First-principles data

With GGA-PBE, we obtain for aluminum nitride (under biaxial strain of +1.5% in the (0001) plane) (remark: without LO-TO splitting) a maximum zone-center phonon frequency (no LO-TO splitting) of 697 cm-1. Experimentally, AlN (F-43m) has a highest zone-centre phonon of 646 cm⁻¹ (film, infrared spectroscopic ellipsometry).
With SevenNet-0 (machine-learned potential), we obtain for W2MoCrN4 in P-3m1 a wavenumber of the lowest-lying optical phonon at the Brillouin zone centre (negative if imaginary) of -138.6 cm-1.
Calculations on Ca2Cu3O4Cl2 in I4/mmm with LDA yield a N(E) within ~0.4 eV of EF of 0.286 states/eV per atom, a spin polarization near EF of -0.51 % and a maximum site-projected spin moment of 0.286 Bohr magnetons.
With PET-OMAD-S (machine-learned potential), we obtain for Mg2Si in Fm-3m a wavenumber of the lowest-lying optical phonon at the Brillouin zone centre (negative if imaginary) of 256.0 cm-1.
Calculations on lead zirconate in Pm-3m, No. 221 (fixed PbTiO3 cell) with GGA-PBEsol yield a computed minimum direct band gap of 2.342 eV.
Calculations on FePtPdNi in Pmmm, No. 47 with SevenNet-0 (machine-learned potential) yield an E_f of -0.11 eV/atom.
Calculations on a sheet of NbSSe (-0.75% uniaxial strain in its plane, at right angles to a shortest lattice vector) with GGA-PBE yield a N(E) within ~0.2 eV of EF of 0.928 states/eV per atom, a ΔE vs. the undeformed cell of 0.430 meV per atom and a uniaxial stress (tension positive) of -0.619 N/m.
Calculations on Bi2FeAlO6 in C2/m with TPSS yield a computed E_gap of 0.00 eV.
With HSE, we obtain for TiVS3Se in P3m1, No. 156 a maximum site-projected spin moment of 1.172 Bohr magnetons.
With rev-vdW-DF2, we obtain for h-boron nitride in P63/mmc, No. 194 ([11-20], [1-100] shear strain component = +2.25%) a me* of 0.53 m_0.
Calculations on MgZn2Se3 in Imm2, No. 44 (+1.5% uniaxial deformation along [001]) with RPBE yield a direction-averaged hole mass mh (harmonic mean) of 0.340 m_0, a ΔE vs. the undeformed cell of 0.722 meV per atom and a uniaxial stress σ (positive in tension) of 0.602 GPa.
Calculations on MgO in Pm-3n with RPBE yield an average volume per atom of 15.7 Å³/atom. Measurements on MgO (Fm-3m) find a volume of 9.34 Å³/atom (diffraction).
With r2SCAN+rVV10, we obtain for V2SSe3 in P3m1, No. 156 (under biaxial strain of -2% in the (0001) plane) a net spin moment of 0.32 μB per atom.
Calculations on Sn6SiO8 in P63mc, No. 186 (under biaxial strain of -1.6% in the (0001) plane) with GGA-PBEsol yield a me* of 0.33 m_0.
With WC, we obtain for a nanosheet of Bi6SSe4Te4 (remark: doubtful) an E_vac − E_VBM of 5.78 eV.
With rVV10, we obtain for AlB2N3 in R32, No. 155 (under 0.5 GPa) a direction-averaged hole mass mh (harmonic mean) of 0.947 m_0.
Calculations on wurtzite mercury telluride (under biaxial strain of +0.75% in the (11-20) plane) with Stillinger-Weber (force field) yield a ΔE vs. the undeformed cell of 0.729 meV per atom and an average in-plane stress (σxx + σyy)/2 (tensile > 0) of 0.461 GPa.
With GGA-PBE, we obtain for HoNi6Ge4Si2 in P6/mmm, No. 191 an average volume per atom of 13.5 Å³/atom.
With GGA-PBE, we obtain for wurtzite cadmium telluride (under biaxial strain of +2% in the (0001) plane) an average volume per atom of 37.2 Å³/atom. In the lab, unstrained CdTe (F-43m) shows a volume of 34.01 Å³/atom (diffraction).
With GGA-PBEsol, we obtain for LaAgV2O6 in P4/mmm, No. 123 (under 8 GPa) a N(E) within ~0.2 eV of EF of 0.361 states/eV per atom and a maximum site-projected spin moment of 0.366 Bohr magnetons.
With GW (G0W0 from PBE), we obtain for MgZnO2 in P4/mmm, No. 123 (under biaxial strain of +3% in the (001) plane) a computed E_gap of 2.53 eV. Experimentally, Mg0.5Zn0.5O (alloy) has a band gap of 4.5 eV (film).
Calculations on La2ScAlO6 in P-6m2, No. 187 with r²SCAN yield an E_f of -3.59 eV/atom.
Calculations on rock-salt thallium iodide with GGA-PBEsol yield an average volume per atom of 40.5 Å³/atom. As measured, TlI (Pm-3m) has a volume of 36.99 Å³/atom (diffraction).
With PET-OMat-S (machine-learned potential), we obtain for Ti2RuAl in P4/mmm a VRH shear modulus G of 45.69 GPa, a modulus of elasticity (Hill average) of 124.0 GPa, an elastic stiffness coefficient c11 of 177.3 GPa, an elastic stiffness coefficient c12 of 142.2 GPa, an elastic stiffness coefficient c13 of 125.9 GPa and an elastic stiffness coefficient c33 of 164.7 GPa.
Calculations on Pb2RuNbO6 in I4/m, No. 87 with MACE-MPA-0 (machine-learned potential) yield a wavenumber of the lowest-lying optical phonon at the Brillouin zone centre (negative if imaginary) of -51.15 cm-1.
Calculations on Co3Ni5B4 in Amm2, No. 38 (ε_biax = -3% in the (001) plane, all other strains zero) with GGA-PBE yield a mean nearest-neighbour distance of 2.039 Å and a largest B–ligand distance in the first coordination shell of 2.179 Å.
With GGA-PBEsol, we obtain for Mg3SbBi in P3m1, No. 156 (ε_biax = +1.6% in the (0001) plane, all other strains zero) a wavenumber of the lowest-lying optical phonon at the Brillouin zone centre (negative if imaginary) of 60.86 cm-1.
Calculations on Na4MgAu in I422, No. 97 (ε_biax = +3% in the (110) plane, all other strains zero) with GGA-PBEsol yield a mean nearest-neighbour distance of 3.112 Å, a shortest Mg–neighbor distance in the first coordination shell of 2.779 Å and a largest Mg–ligand distance in the first coordination shell of 2.779 Å.
With LDA, we obtain for Mg2SnSiN4 in I-4 (remark: without LO-TO splitting) a maximum zone-center phonon frequency (no LO-TO splitting) of 782 cm-1.
Calculations on ScInGeO in R-3m, No. 166 with GGA-PBEsol yield an average volume per atom of 18.3 Å³/atom.
With GGA-PBEsol, we obtain for a nanosheet of NbSn2STe4Se a mean nearest-neighbour distance of 2.682 Å, an out-of-plane distance between the outermost atoms of 4.025 Å, a lattice constant a of 3.712 Å, a unit-cell parameter b of 21.14 Å and a mean bond length between the Nb site and its 6 nearest neighbours of 2.702 Å.
Calculations on AgAuS in Fddd, No. 70 (under biaxial strain of -1.2% in the (001) plane) with GGA-PBEsol yield a largest S–ligand distance in the first coordination shell of 2.309 Å and a lattice strain Δd/d0 of the (001) planes of 2.218 %.